PbSe₅Sn₄ (I4/mmm), -2.4% [100] uniaxial strain / LDA (VWN) / theoretical band gap: 0.0 eV
Co3Te4 (Fd-3m), +3% biaxial strain in the (001) plane / LDA (VWN) / theoretical band gap: 0.0 eV
Ga3AsSb2 (Imm2), +3.6% shear strain between [010] and [001] / PBE0 / theoretical band gap: 1.2 eV
AuCuSn₂ (Pnnm), -1% [010] uniaxial strain / RPBE / theoretical band gap: 0.0 eV
GaBNSb (R3m), on the lattice of AlBNSb / vdW-DF-C09 / theoretical band gap: 0.0 eV
SrCd2P2 (P-3m1) / HSE03 / theoretical band gap: 1.3 eV; vs experiment: band gap 1.29 eV (a direct gap, at 298 K, by photoluminescence, on a powder)
CGe₂Nb₂Sn (I4̄m2) / AM05 / theoretical band gap: 0.0 eV
WO2Cl2 (Pmc21), -2% uniaxial strain along [100] / PBE0@PBE / theoretical band gap: 3.9 eV; vs experiment: unstrained WO2Cl2 (Cc): band gap 2.8 eV (UV-vis diffuse reflectance)
AlGaSb₃Tl (Imm2) / PW91 / theoretical band gap: 0.0 eV
Ca2WMoO8 (C2), -3.6% uniaxial strain along [010] / PBE / theoretical band gap: 3.2 eV
rock-salt ScN (Fm-3m) / revPBE (remark: doubtful: so small a gap may close between the k-points) / theoretical band gap: 0.0 eV; vs experiment: band gap 1.2 eV (rock salt, ARPES)
C₆GeSi₅ (P3m1), -4.5% isotropic strain within the (0001) plane / HSE06@PBE / theoretical band gap: 2.2 eV
TaWS2Se2 (P3m1), +3% biaxial strain in the (0001) plane / SCAN / theoretical band gap: 0.0 eV
GeSi3 (P3m1), at 2 GPa / GLLB-SC / theoretical band gap: 0.6 eV
Sr2SnPbO6 (Fm-3m) / LAK / theoretical band gap: 0.4 eV
Mg₃P₂ (magnesium phosphide) (P3̄m1) / PBEsol / theoretical band gap: 1.1 eV; vs experiment: Mg3P2 (Ia-3): band gap 1.6 eV (approximate value)
BN (boron nitride) (Fmm2), +2.4% equibiaxial strain in (010), other strain components zero / GW (G₀W₀@PBE) / theoretical band gap: 4.7 eV; vs experiment: unstrained BN (phase not stated): band gap 6.4 eV (300 K, indirect)
C₂SiTi (P3m1), +1.5% [11̄00] uniaxial strain / r2SCAN / theoretical band gap: 1.3 eV
AgAs₂LaZn (P3m1), sheared by +5.4% between the [11̄00] and [0001] axes / TPSS / theoretical band gap: 0.3 eV
CMoN₂Ta₂ (Amm2) / r2SCAN+rVV10 / theoretical band gap: 0.0 eV
CGeSi₆ (Pm), -4.5% equibiaxial strain in (001), other strain components zero / GFN1-xTB (tight binding) / theoretical band gap: 0.0 eV
Ag₂AsBiK₄ (Amm2) / HSE06@PBE / theoretical band gap: 1.6 eV
Cs3Sb (Fm-3m), at 2 GPa / HSE06@PBE / theoretical band gap: 1.4 eV; vs experiment: Cs3Sb (DO3, Fm-3m) at ambient pressure: band gap 1.6 eV
O₆RuSr₂Ti (P4/mmm), +1.6% isotropic strain within the (001) plane / TPSS / theoretical band gap: 0.0 eV